Simulation summary

In the lab, Ge0.9Sn0.1 (alloy, Fd-3m) shows a smallest direct gap of 0.53 eV (film, 59 nm, 82 K, photovoltage spectroscopy).
Task: estimate the hybrid DFT (HSE06) result for monoclinic SnGe9 [Cm, No. 8].
Answer: computed min. direct gap 0.341 eV

In the lab, unstrained AgInO2 (3-layer polytype, R-3m) shows a smallest direct gap of 3.0 eV (powder, diffuse reflectance).
Q: What does DFT-PBEsol give for delafossite silver indium oxide [R-3m, No. 166] ((11-20) biaxial strain, ε = -0.8%)?
A: The computed min. direct gap is 1.071 eV.

Task: estimate the HLE17 result for trigonal PtHfS4 [P-3m1, No. 164].
Answer: computed min. direct gap 1.551 eV

Q: What does DFT-PBEsol give for BeHg2Zn2Te5 [R3m]?
A: The computed min. direct gap is 0.320 eV.

Q: What does r²SCAN+D3(BJ) give for ScAgTe2 [P-3m1]?
A: The computed min. direct gap is 1.092 eV.

Measurements on Cd0.4Zn0.6O (alloy, wurtzite, P63mc) find an optical gap of 2.95 eV (direct, electrodeposited polycrystalline film, optical transmission).
Q: What does hybrid DFT (HSE06) give for Cd2Zn3O5 [Cm]?
A: The computed min. direct gap is 1.627 eV.

Q: What does GW (G0W0@PBE) give for LiCdSeI [R3m] (on the lattice of LiHgSeI)?
A: The computed min. direct gap is 2.392 eV.

Task: estimate the DD-RSH-CAM result for orthorhombic Al4Ga2P3As3 [Pmm2, No. 25].
Answer: computed min. direct gap 2.215 eV

Q: What does hybrid DFT (HSE06) give for LiAg3I4 [I-42m] (+2% biaxial strain in the (001) plane)?
A: The computed min. direct gap is 3.030 eV.

Q: What does HISS give for NaAgMgSiTe4 [I-4]?
A: The computed min. direct gap is 2.912 eV.

Q: What does DFT (LDA) give for rhombohedral ZnCd2Mg2Te5 [R3m, No. 160] (shear strain of +1.12% between the [0001] and [1-100] directions)?
A: The computed min. direct gap is 0.993 eV.

Task: estimate the GW (G0W0@r²SCAN) result for tetragonal SnSi2 [I-4m2, No. 119] ((001) biaxial strain, ε = +1%).
Answer: computed min. direct gap 0.780 eV

Task: estimate the GFN1-xTB (tight binding) result for B2PAs [I-42d] (+0.8% biaxial strain in the (100) plane).
Answer: computed min. direct gap 1.601 eV

Q: What does hybrid DFT (HSE06) give for orthorhombic Zn4MgS3Te2 [Imm2, No. 44] (uniaxial strain ε = -2% along [100])?
A: The computed min. direct gap is 1.986 eV.

Q: What does DD-r²SCANH give for orthorhombic SiH3I [Pmn21, No. 31] (under 3 GPa pressure)?
A: The computed min. direct gap is 4.704 eV.

Q: What does DFT (LDA) give for trigonal Pb3Zn3Se5Te [P3m1, No. 156] (keeping the Zn3Hg3Se5Te lattice)?
A: The computed min. direct gap is 0.792 eV.